Computed values

Q: What does r²SCAN give for Co2ZnIn5 (space group P42/m)?
A: The volume is 19.6 Å³ per atom.

Task: estimate the r²SCAN result for Hf<sub>6</sub>FeGa<sub>2</sub> (space group No. 189).
Answer: volume 19.2 Å³ per atom

Q: What does r2SCAN+rVV10 give for Ag<sub>3</sub>Sb<sub>2</sub>F<sub>18</sub> (space group No. 14)?
A: The volume is 13.5 Å³ per atom.

Task: estimate the r²SCAN result for Li<sub>3</sub>AcP<sub>2</sub> (space group No. 164).
Answer: volume 19.1 Å³ per atom

Q: What does r2SCAN+rVV10 give for GdPaTe4 (space group Imm2)?
A: The volume is 30.4 Å³ per atom.

Q: What does r²SCAN give for Cs<sub>3</sub>Ba<sub>2</sub>NpO<sub>6</sub> (space group No. 12)?
A: The volume is 21.8 Å³ per atom.

Task: estimate the r²SCAN result for Pb<sub>2</sub>OBrF (space group No. 67).
Answer: volume 22.1 Å³ per atom

Task: estimate the r2SCAN+U+rVV10 result for Cr3SCl7 (space group P3m1).
Answer: volume 21.4 Å³ per atom

Task: estimate the r2SCAN+rVV10 result for Tl<sub>3</sub>BS<sub>4</sub> (space group No. 5).
Answer: volume 24.8 Å³ per atom

Q: What does r2SCAN+rVV10 give for C<sub>3</sub>H<sub>6</sub>Cl<sub>4</sub>CuN<sub>2</sub>O (space group No. 14)?
A: The volume is 12.8 Å³ per atom.
In the lab, C3H6Cl4CuN2O (P21/c) shows a volume of 13.40 Å³/atom (diffraction).

Q: What does r²SCAN give for Zr<sub>7</sub>Ni<sub>10</sub> (space group No. 64)?
A: The volume is 15.1 Å³ per atom.
As measured, Zr7Ni10 (Cmce) has a volume of 15.42 Å³/atom (293 K, diffraction).

Task: estimate the r²SCAN result for Eu<sub>2</sub>O<sub>2</sub>(CN<sub>2</sub>) (space group No. 164).
Answer: volume 14.7 Å³ per atom

Task: estimate the r2SCAN+rVV10 result for SrLa4Sb5 (space group Immm).
Answer: volume 35.3 Å³ per atom

Task: estimate the r²SCAN result for Y2AsSe (space group I41/amd).
Answer: volume 24.3 Å³ per atom

Task: estimate the r²SCAN result for CaPd<sub>2</sub>Zn<sub>5</sub> (space group No. 71).
Answer: volume 17.5 Å³ per atom

Q: What does r²SCAN give for MoPd<sub>4</sub>Au (space group No. 47)?
A: The volume is 15.3 Å³ per atom.

Q: What does r²SCAN give for PtCuGa (space group C2/m)?
A: The volume is 14.0 Å³ per atom.

Task: estimate the r2SCAN+rVV10 result for K<sub>3</sub>LuCl<sub>6</sub> (space group No. 148).
Answer: volume 30.8 Å³ per atom

Q: What does r2SCAN+U give for K<sub>2</sub>CuP<sub>4</sub>O<sub>12</sub> (space group No. 9)?
A: The volume is 13.7 Å³ per atom.
Experiment gives it a volume of 13.70 Å³/atom (diffraction).

Q: What does r2SCAN+rVV10 give for Rb<sub>2</sub>Tl<sub>2</sub>Te<sub>2</sub>Se (space group No. 12)?
A: The volume is 39.9 Å³ per atom.

Task: estimate the r²SCAN result for Rb<sub>4</sub>Be<sub>3</sub>O<sub>5</sub> (space group No. 15).
Answer: volume 16.4 Å³ per atom

Q: What does r²SCAN give for In<sub>7</sub>Ga<sub>3</sub>Sn<sub>2</sub> (space group No. 10)?
A: The volume is 26.7 Å³ per atom.

Task: estimate the r2SCAN+rVV10 result for YPSe4 (space group P21/c).
Answer: volume 27.1 Å³ per atom

Task: estimate the r²SCAN result for ScMn<sub>3</sub>Pt<sub>12</sub> (space group No. 123).
Answer: volume 15.2 Å³ per atom